DFT results

Formula & Symmetry & System & Method & Remark & Result & experiment \\
\hline
BaO3Tc & Pm-3m & - & HSE & - & calculated E_g^dir 2.79 eV; calculated energy gap including spin-orbit interaction 2.74 eV; density 7.25 g/cm³; energy relative to competing phases -60 meV atom⁻¹ & - \\
CdMg30O32Zn & P4/mmm & - & Boltzmann equation in r²SCAN & - & κ_ph anisotropy ratio (max/min, 300 K, r2SCAN-BTE) 1.06; smallest eigenvalue of the κ_L tensor at 300 K (r2SCAN-BTE) 20.42 W/mK; average relative linewidth ⟨Γ/ω⟩ at 300 K from the r2SCAN phonon Boltzmann equation 0.94 %; Tr(κ_L)/3 (r2SCAN, T = 300 K) 21.2 W/mK & - \\
ordered CdSe0.5S0.5 & Pna2_1 & - & Boltzmann equation in r²SCAN & - & relative coherence contribution to the lattice thermal conductivity at 300 K (BTE, r2SCAN) 1.78 %; κ_ph anisotropy ratio (max/min, 300 K, r2SCAN-BTE) 1.11; smallest eigenvalue of the κ_L tensor at 300 K (r2SCAN-BTE) 6.69 W/mK; average relative linewidth ⟨Γ/ω⟩ at 300 K from the r2SCAN phonon Boltzmann equation 2.22 %; average κ_L at 300 K (BTE, r2SCAN) 7.09 W/mK; r²SCAN κ_l,avg at T = 300 K and grain size d = 50 nm 2 W/mK & - \\
CdIn2SnP4 & I-4 & - & G₀W₀@r²SCAN (with r²SCAN's spin-orbit coupling added) & - & smallest direct bandgap in single-shot GW (G₀W₀) with spin–orbit effects 1.16 eV; calculated E_g,dir − E_g (G0W0+SOC) 0.00 eV & - \\
α-lithia & - & - & HSE & - & calculated electronic band gap 6.64 eV & band gap 8.0 eV (single crystal) \\
Cu7AuAl16 & Fm-3m & - & r²SCAN & - & modulus of rigidity 58 GPa; modulus of elasticity 147 GPa & - \\
NbSe2Sn2 & P6_3/mmc & - & r²SCAN, from the optical spectrum & - & plasma frequency of the conduction electrons 4.75 eV & - \\
Be2CoGaLu2O8 & P2_1/c & - & r²SCAN & - & volume 10.3 Å^3/atom & - \\
In4S2Se3 & C2/m & - & r²SCAN+rVV10 & - & formation energy from the elements -0.64 eV per atom & - \\
BLaN2 & Cmc2_1 & (110) surface plane & r²SCAN+rVV10 & - & ionization energy 5.08 eV & - \\
HgRb2SiTe4 & C2 & - & r²SCAN+rVV10 & - & volume 38.2 Å^3/atom & - \\
O12Y4Zr3 & P-1 & (20-1) surface plane & r²SCAN & - & specific surface energy 1.19 J m-2 & - \\
AsCd & Pbca & (111) surface plane & r²SCAN & - & specific surface energy 0.50 J m-2 & - \\
AlBS3 & P63 & - & r²SCAN, Reuss's bound at 300 K & - & r2SCAN-calculated K_Reuss at 300 K 18.2 GPa & - \\
V2O5 & P4/nmm & - & r²SCAN+rVV10 & - & net magnetization 0.00 μ_B/atom & - \\
Ta3C2H & R3m & - & r²SCAN & - & volume 10.9 Å^3/atom & - \\
ScSi3C3 & C2/m & - & r²SCAN & - & modulus of rigidity 143 GPa; modulus of elasticity 339 GPa & - \\
Sc2ZrSe3 & P-3m1 & (10-12) surface & r²SCAN+rVV10 & - & specific surface energy 0.41 J m-2 & - \\
FeAsO4 (iron(III) arsenate) & Cmmm & - & HSE06, on the structure from r²SCAN+U, of the electrons alone, at long wavelengths & - & birefringence 0.199; RI 2.197 & - \\
Cu2Nb4O11 & Cc & - & r²SCAN+U & - & formation energy from the elements -2.53 eV per atom & - \\
4H-indium(III) nitride & - & gap: HSE06 & r²SCAN, with independent particles & - & thickness giving an optical density (OD) of 3 at a wavelength of 193 nm 94 nm; index of refraction of the film at 193 nm 2.14; film extinction coefficient at 193 nm 1.12 & - \\
YScO3 (yttrium orthoscandate) & P6_3cm & - & r²SCAN & - & bulk elastic modulus 162 GPa & - \\
Al3CsTe5 & P2_1/c & - & r²SCAN+rVV10 & - & bulk elastic modulus 17 GPa & - \\
beta-vanadium oxyphosphate & Pnma & temperature: 300 & Boltzmann equation in the hybrid HSE06 & - & HSE06-BTE ⟨κ_l⟩ at 300 K 4.16 W/mK; lattice thermal conductivity along the least conductive direction at 300 K (BTE, HSE06) 2.07 W/mK; HSE06 Boltzmann-transport lattice thermal conductivity anisotropy (highest/lowest direction) at 300 K 3.80; phonon ⟨Γ/ω⟩ at 300 K (HSE06, BTE) 1.95 %; relative weight of the Wigner coherence term in κ_lat at 300 K (BTE with the HSE06 hybrid functional) 10.58 % & - \\
chalcopyrite Ga0.5Al0.5As & I-42d & temperature: 300 & Boltzmann equation in r²SCAN & - & Tr(κ_L)/3 (r2SCAN, T = 300 K) 40.4 W/mK; smallest eigenvalue of the κ_L tensor at 300 K (r2SCAN-BTE) 40.24 W/mK; κ_ph anisotropy ratio (max/min, 300 K, r2SCAN-BTE) 1.00; average relative linewidth ⟨Γ/ω⟩ at 300 K from the r2SCAN phonon Boltzmann equation 0.30 %; relative coherence contribution to the lattice thermal conductivity at 300 K (BTE, r2SCAN) 1.00 % & Ga0.5Al0.5As (alloy, F-43m): thermal conductivity 11 W/(m K) (alloy) \\
CaO4Rh2 & P2_1/m & temperature: 300 & Boltzmann equation in PET-MAD, on a structure that the potential relaxed and DFT didn't & - & mean LTC at 300 K (phonon Boltzmann equation, machine-learned force field) 24.29 W/mK; lattice thermal conductivity (LTC) along the highest-LTC direction, MLFF-based BTE, 300 K 32.80 W/mK; κ_L along the lowest-κ direction at 300 K (MLIP, BTE) 10.11 W/mK; max/min LTC anisotropy at 300 K (MLIP-BTE) 3.25; orientation-averaged phonon thermal conductivity at 300 K excluding phonon-isotope scattering (BTE with MLIP force constants) 24.60 W/mK; MLIP-BTE average phonon linewidth normalized by frequency at 300 K 0.60 % & - \\
B2NiTaV & Imm2 & (010) surface plane, without spin polarization & r²SCAN & - & specific surface energy 3.33 J m-2 & - \\
CuO4VZn & R-3 & - & Boltzmann equation in r²SCAN+U & - & mean fractional linewidth ⟨Γ/ω⟩ at T = 300 K from the r2SCAN+U phonon Boltzmann equation 8.67 % & - \\
chalcopyrite CuGaS2 & I-42d & - & r²SCAN & - & calculated E_g^dir 1.25 eV & band gap 2.4 eV (chalcopyrite) \\
AsGa2GeSb & Imm2 & (011) surface plane & r²SCAN+rVV10 & may be polar & specific surface energy 0.96 J m-2 & - \\
B2MgO2Sc2 & R-3m & - & r²SCAN & - & net magnetization 0.00 μ_B/atom & - \\
Ir3Sn2Bi & P-62m & (0001) surface, another cut & r²SCAN & - & specific surface energy 1.19 J m-2 & - \\